CsCl-type CoSi, +0.5% uniaxial strain parallel to [001] by HSE06 -> lowest Γ-point phonon frequency excluding acoustic modes (imaginary reported as negative) 275.4 1/cm
B20 PtAl (P213), +2.25% shear strain between [110] and [001] by HSE06 -> lowest Γ-point phonon frequency excluding acoustic modes (imaginary reported as negative) 95.75 1/cm
Nb3WS8 (R-3m) by BEEF-vdW -> E_f -0.92 eV atom⁻¹
Zn3RuCd2 (#166) by HSE06 -> calculated bandgap 0.00 eV
Ni3B (#167) by HSE06 -> mean density of states in a window of roughly ±0.2 eV centred on E_F 0.267 states/eV per atom, Voigt–Reuss–Hill shear modulus 52.79 GPa, isotropic Young's modulus in the Voigt–Reuss–Hill (VRH) scheme 145.9 GPa, elastic constant C11 278.1 GPa, elastic constant C12 194.4 GPa, elastic constant C13 161.3 GPa
CdZnBa4As4 (#8) by PET-OMat-S (machine-learned potential) (remark: doubtful: this method may have relaxed the cell to another structure than the given one) -> volume per atom 33.2 Å^3/atom
CuAu2Mo (#123) by HSE06 -> volume per atom 15.3 Å^3/atom
PdNa2F3Br (#38) by OFR2 -> E_f -1.83 eV atom⁻¹
Ag2Cs3Cl2Br3 (#139), -1% uniaxial strain parallel to [110] by HSE06 -> calculated bandgap 3.59 eV
ScLuY6O2 (#225) by HSEsol -> volume per atom 22.8 Å^3/atom
zircon-type YAsO4 (I41/amd) by r²SCAN -> volume per atom 13.2 Å^3/atom; vs expt.: volume = 12.40 Å³/atom (diffraction)
TiGe2O6 (#162) by rigid-ion Morse (force field) -> elastic constant C44 120.1 GPa, Poisson's ratio ν_H in the Hill approximation 0.271, longitudinal sound speed in the polycrystalline material 8.739 km s⁻¹, polycrystalline transverse sound velocity 4.902 km s⁻¹, elastic-constant Debye temperature T_D 759.1 K